According to HSEsol, rutile SnO2 (P42/mnm) (-1.2% biaxial strain in the (110) plane) has a theoretical E_gap of 2.93 eV. In the lab, unstrained SnO2 (P42/mnm) shows a band gap of 3.6 eV (bulk).
At the PBEsol level, Cr2SeTe (Amm2) shows a theoretical E_gap of 0.00 eV.
At the rev-vdW-DF2 level, Al2Au3Pd3 (R-3m) shows a theoretical E_gap of 0.00 eV.
According to AM05, ThCr2Si2-type Co2LaP2 (I4/mmm) (collinear AFM, moments changing sign from one (001) plane to the next) has a theoretical E_gap of 0.00 eV. When Co2LaP2 (I4/mmm) is measured, the band gap is 0 eV (a metal, no gap).
At the LDA+SOC level, Mn4WVCr2 (R-3m) (under biaxial strain of +2.25% in the (0001) plane) shows a theoretical E_gap of 0.00 eV.
At the HSE06@PBE level, zinc-blende ZnS (F-43m) (+2% biaxial strain in the (001) plane, other dimensions held) shows a theoretical E_gap of 3.15 eV. Experiment gives unstrained ZnS (sphalerite, F-43m) a band gap of 3.6 eV (at Γ).
At the PBEsol level, HfTi3O8 (Cm) (+3.6% biaxial strain in the (001) plane, other dimensions held) shows a theoretical E_gap of 2.02 eV.
According to HSE06@PBE, HfAl2CaO6 (Imm2) has a theoretical E_gap of 6.10 eV.
At the vdW-DF-cx level, MoVSi (P-62m) (pressurized to 3 GPa) shows a theoretical E_gap of 0.00 eV.
At the PBE0 level, BaMg2Bi2 (P-3m1) (+3% biaxial strain in the (0001) plane, other dimensions held) shows a theoretical E_gap of 1.38 eV.
According to PBE, AlFeBi2O6 (R-3) (remark: doubtful) has a theoretical E_gap of 0.75 eV.
At the PBEsol level, In3PAsSb (P3m1) (sheared by +1.5% between the [1-100] and [0001] axes) shows a theoretical E_gap of 0.00 eV.
At the r2SCAN level, Mo2Zr3HfN6 (P-3m1) shows a theoretical E_gap of 0.00 eV.
According to HSEsol, TaBiBa2O6 (P4/mmm) has a theoretical E_gap of 0.00 eV. As measured, TaBiBa2O6 (R-3) has a band gap of 3.2 eV (film, 40 nm, optical absorption).
According to HSE06, Mo4S2SeTe5 (Pm) has a theoretical E_gap of 1.00 eV.
At the PBE level, GaBP2 (R3m) (under biaxial strain of +1.6% in the (0001) plane) shows a theoretical E_gap of 0.67 eV.
At the GW (G0W0 from LDA) level, cubic BaTiO3 (Pm-3m) shows a theoretical E_gap of 3.03 eV. Experiment gives BaTiO3 (Pm-3m) a band gap of 3.41 eV (thermal gap from high-temperature equilibrium conductivity (above 600 C), conductivity minimum vs PO2).
According to HSE06@PBE, MgHF (F-43m) has a theoretical E_gap of 5.74 eV.
According to TPSS, Ag5In3O4 (Cmmm) has a theoretical E_gap of 0.00 eV.
According to r²SCAN+rVV10, AuIn4 (C2/m) has a theoretical E_gap of 0.00 eV.
According to r2SCAN, Ge8S3Se2Te3 (C2/m) has a theoretical E_gap of 0.22 eV.
According to r2SCAN, Bi2Se3 (R-3m) has a theoretical E_gap of 0.00 eV. Experimentally, Bi2Se3 (R-3m) has a band gap of 0.28 eV (tetradymite type).
At the PBE level, ScBN2 (R3m) (with the lattice vectors of InBN2) shows a theoretical E_gap of 2.41 eV.
According to LDA, CaK2H2I2 (P4/mmm) has a theoretical E_gap of 3.16 eV.